DFT results

Crystal & Space group & Case & Theory & Remark & Magnetic moment [μB per atom] & expt. \\
\hline
W3Mn & Cmmm & - & PBEsol+SOC & - & 0.41 & - \\
monoclinic KLa2RuO6 (potassium lanthanum ruthenium oxide) & C2/m & - & HSE06 hybrid DFT & not the ground state & 0.30 & - \\
orthorhombic MgVO3 (magnesium vanadium oxide) & Cmcm & - & rSCAN & - & 0.20 & - \\
ThSi2-type erbium disilicide & - & - & GGA-PBEsol & - & 0.75 & - \\
TiAu3 & Pm-3m & - & r2SCAN meta-GGA & - & 0.49 & - \\
CaCo2O6 & P-31m & - & PBEsol+SOC & - & 0.44 & - \\
rhombohedral YCrF6 (yttrium chromium fluoride) & R-3 & - & HLE17 & - & 0.38 & - \\
Ti2CuAl3 & R-3m & - & TM & - & 0.13 & - \\
monoclinic CoC2N2S2 & C2/m & external pressure of 2 GPa & rev-vdW-DF2 & - & 0.14 & - \\
monoclinic CaFeOSe & P21 & - & r²SCAN+rVV10 & - & 0.00 & - \\
orthorhombic Co2Ni2GaHg3 intermetallic & Fmmm & - & r²SCAN+rVV10 & - & 0.36 & - \\
trigonal Fe2Co3Sn intermetallic & P-3m1 & - & HSEsol & - & 1.83 & - \\
hexagonal manganese disilicide & P6422 & - & optPBE-vdW & - & 0.33 & - \\
cubic Mn2FeSn intermetallic & F-43m & - & DFT-LDA & doubtful & 0.52 & Mn2FeSn (alloy, P63/mmc): saturation moment per atom 1.045 μB (5 K, neutron powder diffraction) \\
rhombohedral NiMoO3 (nickel molybdenum oxide) & R-3 & - & LDA (VWN) & - & 0.19 & - \\
tetragonal CrCo4 intermetallic & I4/m & - & LDA (VWN) & doubtful & 0.76 & - \\
AgCuF6 & P312 & +3.6% shear strain between [11-20] and [1-100] & r²SCAN+D4 & - & 0.00 & - \\
tetragonal CeScSi (cerium scandium silicide) & I4/mmm & - & TM & - & 0.44 & - \\
gamma′-tetracobalt nitride & - & - & optB86b-vdW & - & 1.24 & - \\
monoclinic CoCu5 intermetallic & C2/m & - & DFT-LDA & - & 0.22 & - \\
cubic TiCrNiAl intermetallic & F-43m & uniaxial strain ∥ [001]: +1.2% & WC & - & 0.37 & - \\
cubic ordered Ni2Sn0.5Si0.5O4 & F-43m & external pressure of 2 GPa & TM & - & 0.57 & - \\
L10 manganese aluminum & - & uniaxial strain ∥ [100]: +0.5% & HISS & - & 2.05 & - \\
trigonal LiMn3S4F2 & P-3m1 & uniaxial strain ∥ [11-20]: +2% & r2SCAN meta-GGA & - & 1.20 & - \\